Simulation summary

Measurements on Cs2O (R-3m) find a smallest direct gap of 2.2 eV (powder, 4.2 K, optical absorption). At the HSE06 level, Cs2O (Pnma) shows a theoretical smallest valence-to-conduction band separation at the same k-point of 2.07 eV.
According to r2SCAN, Cs2Mg4GeSb2 (I4/mmm, #139) has a theoretical smallest valence-to-conduction band separation at the same k-point of 0.98 eV.
According to r2SCAN+rVV10, K2CrBr4 (Cmce, #64) has a theoretical smallest valence-to-conduction band separation at the same k-point of 0.52 eV.
According to HSE06, Li2CaTiO4 (I-42m, #121) has a theoretical smallest valence-to-conduction band separation at the same k-point of 6.25 eV.